w-BN in P6₃mc, no. 186
functional: DD-r2SCANH
calculated electronic band gap: 7.41 eV
measured: BN (hexagonal, P63/mmc): band gap = 6.4 eV (approximate)

LiZn₂FeS₄ in Pmc2₁, no. 26
functional: HSE06 hybrid DFT
calculated electronic band gap: 0.79 eV

ScAlCO in P63mc
functional: r2SCAN meta-GGA
calculated electronic band gap: 1.51 eV

Sr₃MgO₄ in Pmmm, no. 47
functional: r2SCAN+U
calculated electronic band gap: 2.37 eV

Al4TaNb3O16 in P2
functional: HSE06 hybrid DFT
calculated electronic band gap: 4.34 eV

4H-SrMnO3 in P63/mmc
functional: r2SCANh
calculated electronic band gap: 3.31 eV
measured: SrMnO3 (4H hexagonal perovskite, P63/mmc): band gap = 2.5 eV (film, UV-Vis transmission)

K2Si2O5·10H2O in C2
functional: HSE06 hybrid DFT
calculated electronic band gap: 6.59 eV

ScW₂N₅ in Cm, no. 8
functional: r2SCAN meta-GGA
calculated electronic band gap: 0.00 eV

Mn₂Si₃O₈ in P1̄, no. 2
functional: HSE06 hybrid DFT
calculated electronic band gap: 3.31 eV

MgCrSb in P4/nmm, no. 129
functional: HSE06 hybrid DFT
calculated electronic band gap: 0.00 eV

Mn₅ZnN₂ in Cmmm, no. 65
functional: r2SCAN meta-GGA
calculated electronic band gap: 0.00 eV

Ti₂RuO₆ in P3̄1m, no. 162
functional: r2SCAN meta-GGA
calculated electronic band gap: 0.16 eV